DFT results

PET-OMAD-S (machine-learned potential) gives orthorhombic K2NaGaP2 (#72) ([010] axis strained uniaxially by +3%) a V/N of 25.4 Å3/atom. Measurements on unstrained K2NaGaP2 (Ibam) find a volume of 25.56 Å³/atom (diffraction).
optB88-vdW gives monoclinic NbWMoS6 (#8) (biaxially strained by +2% in the (100) plane) a V/N of 19.1 Å3/atom.
DFT (LDA) predicts that TiS2 (P-3m1) (+0.75% uniaxial strain along [11-20]) has a V/N of 17.3 Å3/atom. When unstrained TiS2 (P-3m1) is measured, the volume is 18.96 Å³/atom (diffraction).
MACE-MPA-0 (machine-learned potential) gives MoNi2Sn (Fm-3m) a V/N of 14.2 Å3/atom.
DFT-PBE gives hexagonal ZrMoN2 (#187) a V/N of 11.3 Å3/atom.
DFT-PBEsol predicts that tetragonal TlSe has a V/N of 27.5 Å3/atom. Experiment gives TlSe (I4/mcm) a volume of 28.02 Å³/atom (diffraction).
DFT-PBEsol predicts that rhombohedral ordered Cd0.5Zn0.5GeO3 (#146) has a V/N of 10.7 Å3/atom.
PET-OMat-S (machine-learned potential) predicts that tetragonal ordered Zr0.5Ti0.5Se2 (#115) has a V/N of 23.2 Å3/atom. When Zr0.5Ti0.5Se2 (P2/m) is measured, the volume is 23.13 Å³/atom (diffraction).